Computed values

Task: estimate the PET-OMAD-S (machine-learned potential) result for trigonal Ag$_3$Mg$_2$Li [P$\bar{3}$m1].
Answer: shear modulus (VRH average) 19.04 GPa, E$_{Hill}$ 51.68 GPa, maximum zone-centre vibrational frequency of the computational cell 327.9 cm-1, excess enthalpy over a mechanical mixture of Pm$\bar{3}$m MgAg and Pm$\bar{3}$m LiAg 1.265 meV per atom, ν (Hill average) 0.357 and longitudinal sound velocity v$_l$ (polycrystalline) 3.720 km/s

Task: estimate the GGA-PBEsol result for ZnTe.
Answer: shear modulus (VRH average) 24.47 GPa, E$_{Hill}$ 63.31 GPa, stiffness matrix element C11 72.22 GPa, stiffness matrix element C12 40.45 GPa, stiffness matrix element C44 32.71 GPa and ν (Hill average) 0.293
Experimentally, ZnTe (F-43m) has a shear modulus of 23.5 GPa, a Young's modulus of 61.1 GPa, a C11 of 71.34 GPa (cubic, single crystal, 298 K, constant E), a C12 of 42.3 GPa, a C44 of 31.2 GPa (300 K) and a Poisson's ratio of 0.3.

Task: estimate the r²SCAN result for rocksalt SrO.
Answer: shear modulus (VRH average) 60.23 GPa, E$_{Hill}$ 148.8 GPa, stiffness matrix element C11 184.7 GPa, stiffness matrix element C12 47.95 GPa, stiffness matrix element C44 55.32 GPa and ν (Hill average) 0.235
Measurements on it find a shear modulus of 58.7 GPa (300 K, Hill average of single-crystal elastic constants), a Young's modulus of 143 GPa (cubic, polycrystal, 293 K, isotropic average from single-crystal data), a C11 of 160.1 GPa (cubic, single crystal, 300 K), a C12 of 42.5 GPa (single crystal, 240 K), a C44 of 56 GPa (NaCl type, single crystal, 298 K) and a Poisson's ratio of 0.21 (cubic, 293 K, polycrystal average from single-crystal data).

Q: What does GGA-PBEsol give for B1 MgS?
A: The shear modulus (VRH average) is 55.23 GPa, the E$_{Hill}$ is 134.4 GPa, the stiffness matrix element C11 is 154.6 GPa, the stiffness matrix element C12 is 41.56 GPa and the stiffness matrix element C44 is 54.40 GPa.

Task: estimate the PET-OMat-S (machine-learned potential) result for D022 Ga$_3$Ta.
Answer: shear modulus (VRH average) 73.71 GPa, E$_{Hill}$ 186.1 GPa, stiffness matrix element C11 218.6 GPa, stiffness matrix element C12 121.0 GPa, stiffness matrix element C13 66.10 GPa and stiffness matrix element C33 233.0 GPa

Task: estimate the GGA-PBEsol result for rhombohedral YRbS$_2$ [R$\bar{3}$m].
Answer: shear modulus (VRH average) 28.83 GPa, E$_{Hill}$ 71.66 GPa, stiffness matrix element C11 90.34 GPa, stiffness matrix element C12 24.93 GPa and stiffness matrix element C13 26.20 GPa

Q: What does PET-OMAD-S (machine-learned potential) give for tetragonal ordered Zr$_{0.5}$Ti$_{0.5}$NiSn [P$\bar{4}$m2]?
A: The shear modulus (VRH average) is 69.27 GPa, the E$_{Hill}$ is 174.4 GPa, the maximum zone-centre vibrational frequency of the computational cell is 259.8 cm-1, the excess enthalpy over a mechanical mixture of F$\bar{4}$3m TiNiSn and F$\bar{4}$3m ZrNiSn is 15.79 meV per atom, the ν (Hill average) is 0.259 and the longitudinal sound velocity v$_l$ (polycrystalline) is 5.265 km/s.

Q: What does GGA-PBEsol give for cubic Zn$_4$TeO$_3$ [P$\bar{4}$3m]?
A: The shear modulus (VRH average) is 27.53 GPa, the E$_{Hill}$ is 75.79 GPa, the maximum zone-centre vibrational frequency of the computational cell is 389.2 cm-1, the excess enthalpy over a mechanical mixture of F$\bar{4}$3m ZnTe and F$\bar{4}$3m ZnO is 251.9 meV per atom, the ν (Hill average) is 0.377 and the longitudinal sound velocity v$_l$ (polycrystalline) is 4.798 km/s.

Task: estimate the PET-OMat-S (machine-learned potential) result for MoPdSi2 [P4/mmm].
Answer: shear modulus (VRH average) 32.89 GPa, E$_{Hill}$ 92.70 GPa, stiffness matrix element C11 224.5 GPa, stiffness matrix element C12 185.8 GPa, stiffness matrix element C13 98.66 GPa and stiffness matrix element C33 314.3 GPa

Q: What does PET-OMAD-S (machine-learned potential) give for rhombohedral VTaNbC$_2$ [R3m]?
A: The shear modulus (VRH average) is 111.0 GPa, the E$_{Hill}$ is 286.9 GPa, the stiffness matrix element C11 is 417.6 GPa, the stiffness matrix element C12 is 118.3 GPa, the stiffness matrix element C13 is 152.6 GPa and the stiffness matrix element C33 is 388.6 GPa.

Q: What does GGA-PBEsol give for rocksalt CsI?
A: The shear modulus (VRH average) is 4.47 GPa, the E$_{Hill}$ is 11.69 GPa, the stiffness matrix element C11 is 25.01 GPa, the stiffness matrix element C12 is 2.61 GPa, the stiffness matrix element C44 is 2.15 GPa and the maximum zone-centre vibrational frequency of the computational cell is 64.88 cm-1.
In experiments on CsI (Pm-3m), the shear modulus is 7.2 GPa and the Young's modulus is 18 GPa.

Q: What does PET-MAD-S 1.6 (machine-learned potential) give for CaSiF6 [No. 225]?
A: The shear modulus (VRH average) is 28.22 GPa, the E$_{Hill}$ is 74.58 GPa, the stiffness matrix element C11 is 181.3 GPa, the stiffness matrix element C12 is 13.79 GPa, the stiffness matrix element C44 is 10.74 GPa and the ν (Hill average) is 0.322.

Q: What does PET-OMat-S (machine-learned potential) give for tetragonal VZrC$_2$ [P4/mmm]?
A: The shear modulus (VRH average) is 163.8 GPa, the E$_{Hill}$ is 399.5 GPa, the stiffness matrix element C11 is 444.6 GPa, the stiffness matrix element C12 is 154.7 GPa, the stiffness matrix element C13 is 107.0 GPa and the stiffness matrix element C33 is 508.2 GPa.

Q: What does SevenNet-l3i5 (machine-learned potential) give for hexagonal Mo$_2$CSi [P$\bar{6}$m2]?
A: The shear modulus (VRH average) is 82.45 GPa, the E$_{Hill}$ is 216.7 GPa, the stiffness matrix element C11 is 307.0 GPa, the stiffness matrix element C12 is 143.9 GPa, the stiffness matrix element C13 is 131.7 GPa and the stiffness matrix element C33 is 318.8 GPa.

Q: What does GGA-PBEsol give for 2H-SiC (+4.5% equibiaxial strain in (10$\bar{1}$0))?
A: The shear modulus (VRH average) is 169.2 GPa, the E$_{Hill}$ is 376.3 GPa, the elastic strain energy is 65.88 meV per atom, the average in-plane stress (σ$_{xx}$ + σ$_{yy}$)/2 (tensile > 0) is 21.26 GPa and the ν (Hill average) is 0.112.
When SiC (4H, P63mc) is measured, the Young's modulus is 480 GPa (single crystal, 298 K, p-type layer, doubly-clamped beams, resonant beam frequency). When SiC (α (mainly 6H), P63mc) is measured, the Poisson's ratio is 0.16 (ceramic, pressureless sintered with B, residual graphite, density 3.163 g/cm3, ultrasonic wave speeds). When unstrained SiC (phase not stated) is measured, the shear modulus is 187 GPa (ceramic).

Task: estimate the PET-OMAD-S (machine-learned potential) result for trigonal CaGe$_2$ [P$\bar{3}$m1].
Answer: shear modulus (VRH average) 27.17 GPa, E$_{Hill}$ 69.37 GPa, stiffness matrix element C11 101.5 GPa, stiffness matrix element C12 38.74 GPa, stiffness matrix element C13 34.74 GPa and stiffness matrix element C33 61.77 GPa

Q: What does GGA-PBEsol give for ZnSe (-2% equibiaxial strain in (111))?
A: The shear modulus (VRH average) is 28.57 GPa, the E$_{Hill}$ is 75.94 GPa, the elastic strain energy is 8.521 meV per atom, the ν (Hill average) is 0.329 and the longitudinal sound velocity v$_l$ (polycrystalline) is 4.506 km/s.
Measurements on unstrained ZnSe (F-43m) find a shear modulus of 29.1 GPa, a Young's modulus of 70.3 GPa (polycrystal, CVD material) and a longitudinal speed of sound of 4.37 km/s. Measurements on unstrained ZnSe (zinc blende, F-43m) find a Poisson's ratio of 0.28.

Q: What does CHGNet 0.3.0 (machine-learned potential) give for tetragonal MoTa$_3$ [P4/mmm]?
A: The shear modulus (VRH average) is 26.64 GPa, the E$_{Hill}$ is 76.42 GPa, the stiffness matrix element C11 is 229.9 GPa, the stiffness matrix element C12 is 181.5 GPa, the stiffness matrix element C13 is 175.6 GPa and the stiffness matrix element C33 is 224.7 GPa.

Q: What does LDA give for rocksalt CaSe [Fm$\bar{3}$m]?
A: The shear modulus (VRH average) is 37.87 GPa, the E$_{Hill}$ is 93.16 GPa, the stiffness matrix element C11 is 133.5 GPa, the stiffness matrix element C12 is 19.57 GPa, the stiffness matrix element C44 is 28.65 GPa and the maximum zone-centre vibrational frequency of the computational cell is 210.4 cm-1.

Task: estimate the PET-OMAD-S (machine-learned potential) result for half-Heusler MgPdSb [F-43m].
Answer: shear modulus (VRH average) 28.01 GPa, E$_{Hill}$ 75.61 GPa, stiffness matrix element C11 115.5 GPa, stiffness matrix element C12 68.23 GPa, stiffness matrix element C44 31.35 GPa and ν (Hill average) 0.350

Task: estimate the GGA-PBEsol result for rhombohedral CdPbSe$_2$ [R$\bar{3}$m].
Answer: shear modulus (VRH average) 24.69 GPa, E$_{Hill}$ 65.45 GPa, stiffness matrix element C11 93.96 GPa, stiffness matrix element C12 45.82 GPa and stiffness matrix element C13 49.00 GPa

Task: estimate the PET-OMAD-S (machine-learned potential) result for KCl.
Answer: shear modulus (VRH average) 9.80 GPa, E$_{Hill}$ 24.87 GPa, stiffness matrix element C11 41.25 GPa, stiffness matrix element C12 6.20 GPa, stiffness matrix element C44 6.51 GPa and maximum zone-centre vibrational frequency of the computational cell 139.7 cm-1
In experiments on it, the shear modulus is 10.2 GPa (polycrystal, 99% dense), the Young's modulus is 24 GPa (298 K, forged single crystal), the C11 is 40.69 GPa (NaCl type, single crystal, 298 K, adiabatic), the C12 is 6.6 GPa (rocksalt) and the C44 is 6.29 GPa (rocksalt).

Task: estimate the optB88-vdW result for HfSiC2 [R3m] (remark: doubtful: the cell is unstable against strain in DFT).
Answer: shear modulus (VRH average) 42.16 GPa, E$_{Hill}$ 116.8 GPa, stiffness matrix element C11 297.1 GPa, stiffness matrix element C12 88.74 GPa, stiffness matrix element C13 97.15 GPa and stiffness matrix element C33 372.2 GPa

Task: estimate the GGA-PBE result for cubic ordered Cs$_{0.25}$K$_{0.75}$F [Pm$\bar{3}$m].
Answer: shear modulus (VRH average) 13.64 GPa, E$_{Hill}$ 34.90 GPa, maximum zone-centre vibrational frequency of the computational cell 221.5 cm-1, excess enthalpy over a mechanical mixture of Fm$\bar{3}$m CsF and Fm$\bar{3}$m KF 43.43 meV per atom, ν (Hill average) 0.279 and longitudinal sound velocity v$_l$ (polycrystalline) 3.841 km/s

Q: What does GGA-PBEsol give for GaAs?
A: The shear modulus (VRH average) is 42.95 GPa, the E$_{Hill}$ is 106.9 GPa, the stiffness matrix element C11 is 109.7 GPa, the stiffness matrix element C12 is 49.84 GPa and the stiffness matrix element C44 is 54.72 GPa.
In the lab, it shows a shear modulus of 46.6 GPa, a Young's modulus of 116 GPa, a C11 of 119 GPa (300 K), a C12 of 53.8 GPa (zinc blende, 300 K) and a C44 of 59.5 GPa (zinc blende, single crystal, 300 K).

Task: estimate the EAM (force field) result for AlPb3 [Pm-3m].
Answer: shear modulus (VRH average) 13.65 GPa, E$_{Hill}$ 37.76 GPa, maximum zone-centre vibrational frequency of the computational cell 116.8 cm-1, ν (Hill average) 0.384, longitudinal sound velocity v$_l$ (polycrystalline) 2.710 km/s and polycrystalline transverse sound velocity 1.178 km/s

Q: What does PET-OMAD-S (machine-learned potential) give for tetragonal ordered K$_2$Te$_{0.5}$Se$_{0.5}$ [P4/mmm]?
A: The shear modulus (VRH average) is 8.03 GPa, the E$_{Hill}$ is 20.48 GPa, the maximum zone-centre vibrational frequency of the computational cell is 144.9 cm-1, the excess enthalpy over a mechanical mixture of Fm$\bar{3}$m K$_2$Te and Fm$\bar{3}$m K$_2$Se is 6.769 meV per atom, the ν (Hill average) is 0.275 and the longitudinal sound velocity v$_l$ (polycrystalline) is 3.222 km/s.

Q: What does PET-OMAD-S (machine-learned potential) give for cubic ordered Sr$_{0.75}$Ca$_{0.25}$Te [Pm$\bar{3}$m]?
A: The shear modulus (VRH average) is 21.60 GPa, the E$_{Hill}$ is 53.61 GPa, the maximum zone-centre vibrational frequency of the computational cell is 137.2 cm-1, the excess enthalpy over a mechanical mixture of Fm$\bar{3}$m SrTe and Fm$\bar{3}$m CaTe is 13.14 meV per atom, the ν (Hill average) is 0.241 and the longitudinal sound velocity v$_l$ (polycrystalline) is 3.614 km/s.

Task: estimate the PET-OMAD-S (machine-learned potential) result for rocksalt SrSe.
Answer: shear modulus (VRH average) 26.73 GPa, E$_{Hill}$ 65.73 GPa, stiffness matrix element C11 98.92 GPa, stiffness matrix element C12 11.27 GPa, stiffness matrix element C44 18.98 GPa and maximum zone-centre vibrational frequency of the computational cell 145.4 cm-1

Task: estimate the GGA-PBEsol result for AlAs (+4.5% uniaxial strain parallel to [001]).
Answer: shear modulus (VRH average) 38.69 GPa, E$_{Hill}$ 97.35 GPa, elastic strain energy 10.85 meV per atom, uniaxial stress (tension positive) 3.558 GPa and ν (Hill average) 0.258
In the lab, unstrained AlAs (F-43m) shows a shear modulus of 42.4 GPa and a Young's modulus of 116 GPa. In the lab, unstrained AlAs (zincblende, F-43m) shows a Poisson's ratio of 0.3.

Task: estimate the PET-OMAD-S (machine-learned potential) result for half-Heusler InLiGe [F$\bar{4}$3m].
Answer: shear modulus (VRH average) 31.01 GPa, E$_{Hill}$ 75.87 GPa, stiffness matrix element C11 80.12 GPa, stiffness matrix element C12 28.50 GPa, stiffness matrix element C44 35.06 GPa and ν (Hill average) 0.223

Q: What does GGA-PBEsol give for trigonal Cd$_2$CaP$_2$ [P$\bar{3}$m1]?
A: The shear modulus (VRH average) is 37.96 GPa, the E$_{Hill}$ is 95.02 GPa, the stiffness matrix element C11 is 127.8 GPa, the stiffness matrix element C12 is 44.21 GPa and the stiffness matrix element C13 is 34.41 GPa.